DFT-r2SCAN gives UMg₃N₄ (Cmmm) a volume per atom of 12 Å3/atom.
DFT-r2SCAN gives FeLi₂SiO₄ (Pmn2₁) a volume per atom of 10 Å3/atom. When it is measured, the volume is 10.44 Å³/atom (diffraction).
DFT-r2SCAN predicts that CrGaO₃ (R-3) has a volume per atom of 10 Å3/atom.
DFT-HSE06 gives VRbO₃ (Pbcm) a volume per atom of 18 Å3/atom. Experimentally, VRbO3 (Pbcm) has a volume of 17.18 Å³/atom (diffraction).